Simulation summary

* HgSSeZn [Pmm2]: SevenNet-0 (machine-learned potential) lowest ω_opt(Γ) (< 0 if imaginary) 37.26 cm-1
* RuCo3Si4 [R3], +2% biaxial strain in the (0001) plane, other dimensions held: MACE-MPA-0 (machine-learned potential) strain energy 13.56 meV atom⁻¹, average in-plane stress (σxx + σyy)/2 (tensile > 0) 8.916 GPa
* Nb₂Pd₃S₈ [Pbam]: PET-OMat-S (machine-learned potential) incompressibility 25 GPa
* AuScSe₂ [P3m1]: PBEsol V/N 25 Å³ per atom
* β-InSe [P6₃/mmc], (0001) plane strained biaxially by +0.8%: LDA V/N 28 Å³ per atom
* NiPt [R3̄m]: PBE near-Fermi-level density of states (DOS, window half-width ≈ 0.2 eV) 1.481 states/eV per atom, average Fermi velocity 3.238 10⁵ m/s, spin polarization P close to the Fermi level -66.60 %, max. atomic spin moment ms 0.794 Bohr magnetons, energy relative to the P2 phase 4.98 meV atom⁻¹ [experiment: Ni0.5Pt0.5 (alloy, Fm-3m): ordered moment 0.28 μB (for Ni, magnetic diffuse neutron scattering)]
* CdI2-type HfSe₂, +1% (0001) biaxial strain, out-of-plane dimension fixed: PBE+D3(BJ) computed minimum direct band gap 1.318 eV [experiment: unstrained HfSe2 (1T, P-3m1): smallest direct gap 2.02 eV (reflectivity)]
* Sn3Si4C5Ge2 [Cm]: r2SCAN unit-cell edge length a 13.30 Å, lattice parameter b 3.178 Å, c-axis length 10.05 Å, ρ_calc 5.271 g/cm³, ⟨dNN⟩ 2.039 Å, interaxial angle β in the conventional cell 92.05 deg
* ordered Ta₀.₅Nb₀.₅N [Imm2]: mBJ computed electronic band gap 0.6 eV
* BiGeInTe₄, nanosheet, ε_biax = +0.5% in plane: PBE0 computed electronic band gap 1.4 eV
* CdCuNiTi [P4mm]: PBE ρ_calc 7.791 g/cm³, ⟨dNN⟩ 2.606 Å, unit-cell edge length a 3.118 Å, c-axis length 6.192 Å, mean bond length between the Cd site and its 14 nearest neighbours 2.951 Å
* C₇Nb₃Ta₄ [R3̄m]: PBEsol V/N 11 Å³ per atom